Computed values

DFT-r2SCAN predicts that VAu2 (space group Cmcm) (+1.2% biaxial strain in the (010) plane) (remark: doubtful: the result may have an error that comes from the set-up or the analysis) has a largest spin moment on one atom of 2.314 μB. optB88-vdW predicts that FeTi2S4 (space group Fd-3m) (at 6 GPa) has a largest spin moment on one atom of 2.553 μB. DFT-HSE06 gives Cr$_{3}$GaHfSe$_{8}$ (space group R3m) (parallel spins) a largest spin moment on one atom of 3.087 μB. DFT-PBEsol predicts that GdBi$_{2}$O$_{4}$Cl (space group P4/mmm) (-2% (001) biaxial strain) has a largest spin moment on one atom of 6.810 μB, an energy relative to the unstrained cell of 10.35 meV/atom and a mean in-plane stress, positive in tension of -5.111 GPa. r2SCAN+D3(BJ) predicts that C$_{12}$H$_{11}$Cl$_{3}$CoN$_{6}$ (space group P$\bar{1}$) (under an applied pressure of 1 GPa) has a largest spin moment on one atom of 2.461 μB. DD-RSH-CAM predicts that Ca2MnI6 (space group R-3) has a largest spin moment on one atom of 4.677 μB. DFT-r2SCAN predicts that Nb$_{2}$CoIrPd$_{8}$ (space group P$\bar{4}$m2) has a largest spin moment on one atom of 2.088 μB. DFT-PBEsol predicts that SrFeBi2O6 (space group R3) has a largest spin moment on one atom of 3.709 μB. rev-vdW-DF2 gives CoGe$_{2}$F$_{6}$ (space group P$\bar{1}$) a largest spin moment on one atom of 2.679 μB. DFT-r2SCAN predicts that TiMnO$_{3}$-II (under an applied pressure of 10 GPa) has a largest spin moment on one atom of 4.392 μB. When TiMnO3 (R3c) at ambient pressure is measured, the ordered moment is 3.9 μB (for Mn, 2 K, neutron diffraction). DFT-PBE gives Mn2Zr3SiSn3 (space group P63/mcm) a largest spin moment on one atom of 3.440 μB. DFT-r2SCAN gives KFeO$_{3}$ (space group Pm$\bar{3}$m) a largest spin moment on one atom of 2.996 μB, a Poisson's ratio (Hill average) of 0.210, a longitudinal speed of sound in a polycrystal of 7.841 km/s, a transverse speed of sound in a polycrystal of 4.751 km/s and an elastic Debye temperature of 701.9 K. DFT-r2SCAN predicts that LiFeO3 (space group R-3) has a largest spin moment on one atom of 2.458 μB. PBEsol+U gives LaV2O6 (space group C2/m) a largest spin moment on one atom of 0.616 μB. DFT (LDA) predicts that LiVBr4 (space group P2/m) (spins parallel) has a largest spin moment on one atom of 1.742 μB. PBEsol+SOC predicts that Rb2UBr6 (space group Fm-3m) (+1.5% equibiaxial strain in (001)) has a largest spin moment on one atom of 1.659 μB and a largest orbital moment on one atom, in size of 3.305 μB. PBEsol+U+SOC predicts that YUO$_{4}$ (space group P4/mmm) (+1.6% (001) biaxial strain) has a largest spin moment on one atom of 0.926 μB and a largest orbital moment on one atom, in size of 1.445 μB. HISS predicts that Cu$_{2}$MnHfS$_{4}$ (space group Fmm2) has a largest spin moment on one atom of 4.513 μB. DFT-r2SCAN predicts that RbCrSnSe$_{4}$ (space group P1) (P1 configuration, 56% heteroatomic pairs) has a largest spin moment on one atom of 3.144 μB and an energy relative to the Pm order of -8.742 meV/atom. DFT-HSE06 gives SrCuCd2F8 (space group Cmmm) a largest spin moment on one atom of 0.849 μB. DFT-HSE06 gives H4CrNBr3 (space group P63) a largest spin moment on one atom of 3.775 μB. DFT-HSE06 predicts that Nb2TiVO8 (space group Cmmm) has a largest spin moment on one atom of 1.651 μB. vdW-DF-cx predicts that C$_{6}$H$_{23}$N$_{3}$NiO$_{7}$Se (space group P$\bar{1}$) has a largest spin moment on one atom of 1.543 μB. HSEsol gives infinite-layer PrNiO$_{2}$ a largest spin moment on one atom of 1.899 μB. mBEEF gives NdOI (space group P4/nmm) a largest spin moment on one atom of 2.863 μB. DFT-r2SCAN gives CuFeS$_{2}$ (space group I$\bar{4}$) (uniaxial [001] strain of +4.5%, laterally clamped) a largest spin moment on one atom of 3.341 μB. When unstrained CuFeS2 (chalcopyrite, tetragonal, I-42d) is measured, the ordered moment is 3.85 μB (for Fe, powder neutron diffraction). DFT-HSE06 gives BaVAs2O8 (space group C2/m) (at 5 GPa) a largest spin moment on one atom of 0.980 μB. DFT-HSE06 predicts that CuV$_{2}$O$_{6}$ (space group P$\bar{1}$) has a largest spin moment on one atom of 0.769 μB. Experimentally, it has an ordered moment of 0.72 μB (triclinic, for Cu, 0 K, powder neutron diffraction with NMR extrapolation). B3PW91 gives Ba4NiSbO8 (space group Cmmm) a largest spin moment on one atom of 1.033 μB. DFT-HSE06 predicts that HfNbMoS$_{6}$ (space group R3) (remark: not the ground state) has a largest spin moment on one atom of 1.935 μB. DFT-PBEsol gives EuHCl (space group P4/nmm) (uniaxial [110] strain of +1%, laterally clamped) a largest spin moment on one atom of 6.637 μB, an energy relative to the unstrained cell of 0.395 meV/atom and a uniaxial stress, positive in tension of 0.978 GPa. DFT-HSE06 gives paramontroseite VO$_{2}$ (space group Pnma) (-0.8% (010) biaxial strain) a largest spin moment on one atom of 0.812 μB.